We ran rigid-ion Morse (force field) on ilmenite-type ZnTiO3 (+2.4% (11-20) biaxial strain) and found that its elastic strain energy is 10.53 meV atom⁻¹ and its average in-plane stress (σxx + σyy)/2 (tensile > 0) is 6.311 GPa. When Cu2PbGeSe4 (#82) (-3% (001) biaxial strain) is calculated with PBE, the strain perpendicular to the (001) plane is 4.015 %. We ran r2SCAN on NaBiTi2O6 (#146) (+1.6% [0001] uniaxial strain) and found that its calculated lowest direct bandgap is 3.214 eV. As measured, unstrained Bi0.5Na0.5TiO3 (rhombohedral perovskite, R3c) has a band gap of 3.3 eV. When Sn2Zn3SSe4 (#8) is calculated with PBEsol, the enthalpy of formation is -0.40 eV atom⁻¹. We ran rev-vdW-DF2 on Y-124 (Ba2YCu4O8) and found that its calculated bandgap energy is 0.00 eV. When La2ScAlO6 (R-3) is calculated with BLYP (remark: doubtful), the hole effective mass (harmonic mean over directions) is 1.049 m_0. When α-NbPd3 (-0.8% (100) biaxial strain) is calculated with PBE, the calculated bandgap energy is 0.00 eV. When ZB GaAs is calculated with rSCAN, the enthalpy of formation is -0.46 eV atom⁻¹. Experimentally, it has a formation enthalpy of -17 kcal/mol (298 K). When RuO2 (Fm-3m) is calculated with LAK (remark: doubtful: it includes the strain energy of another functional's geometry), the ΔE relative to the rutile structure is 140.8 meV atom⁻¹. We ran MACE-MPA-0+D3(BJ) (machine-learned potential) on InAlO3 (#155) and found that its cell volume per atom is 10.7 Å³/atom. We ran PBE on InGaAsSb (#160) (+1% (10-10) biaxial strain) (remark: doubtful: it includes the strain energy of another functional's geometry) and found that its elastic strain energy is -3.751 meV atom⁻¹. When a nanosheet of ordered W0.25Mo0.75O3 is calculated with r2SCAN, the lattice parameter a is 3.844 Å, the unit cell dimension b is 7.382 Å, the average nearest-neighbor distance ⟨dNN⟩ is 1.767 Å, the out-of-plane distance between the outermost atoms is 6.344 Å, the shortest Mo–neighbor distance in the first coordination shell is 1.666 Å and the longest center-to-vertex distance in the Mo coordination polyhedron is 2.120 Å. We ran PET-OMat-S (machine-learned potential) on K2SeBr6 (#225) (-0.5% [110] uniaxial strain) and found that its elastic strain energy is 0.042 meV atom⁻¹ and its stress along the uniaxial loading direction (positive for tension) is -0.073 GPa. When SnLa2TiO6 (R-3) is calculated with SevenNet-l3i5 (machine-learned potential), the lowest zone-center optical phonon frequency (negative if imaginary) is -94.87 cm-1. We ran PBE on SrYGaO4 (I4mm) and found that its hole effective mass (harmonic mean over directions) is 1.587 m_0. When BiSbSe2Te (R3m) is calculated with GW (G0W0@PBEsol) (remark: doubtful: the gap is so narrow that the bands may be crossed or inverted), the calculated bandgap energy is 0.07 eV. Measurements on BiSbSe2Te (tetradymite solid solution, R-3m) find a band gap of 0.3 eV (77 K, scanning tunneling spectroscopy). When HfSnTe4 (P2/m) is calculated with rev-vdW-DF2, the DOS near EF (about ±0.2 eV) is 0.456 states/eV per atom. We ran PBEsol0 on ordered W0.5Mo0.5O3 (#99) (-1% (001) biaxial strain) and found that its calculated bandgap energy is 1.88 eV. We ran PBE on SnSi5C6 (#156) (+2.4% biaxial strain parallel to (0001), zero out-of-plane strain) and found that its hole effective mass (harmonic mean over directions) is 0.625 m_0, its elastic strain energy is 19.44 meV atom⁻¹ and its average in-plane stress (σxx + σyy)/2 (tensile > 0) is 10.92 GPa. We ran Stillinger-Weber (force field) on HgZnSSe (#156) (-1.2% (10-10) biaxial strain) and found that its cell volume per atom is 23.6 Å³/atom. When Pb2HfTiO6 (#123) (at 20 GPa) is calculated with PBE, the cell volume per atom is 12.2 Å³/atom. When t-HfO2 is calculated with PBEsol, the calculated bandgap energy is 4.49 eV. Experimentally, HfO2 (monoclinic, P21/c) has a band gap of 5.7 eV. When Al2PAs (Cm) (-0.5% uniaxial strain along [100]) is calculated with MACE-MPA-0+D3(BJ) (machine-learned potential), the elastic strain energy is 0.223 meV atom⁻¹ and the stress along the uniaxial loading direction (positive for tension) is -0.671 GPa. When SnSi3C2Ge2 (#8) is calculated with PET-OMat-S (machine-learned potential), the G_VRH is 68.66 GPa, the Hill-averaged Young's modulus is 168.8 GPa, the Poisson's ratio (Voigt–Reuss–Hill average) is 0.229, the hardness (Vickers, empirical estimate) is 10.37 GPa, the polycrystalline P-wave velocity is 6.508 km s⁻¹ and the S-wave velocity of the polycrystalline material is 3.856 km s⁻¹.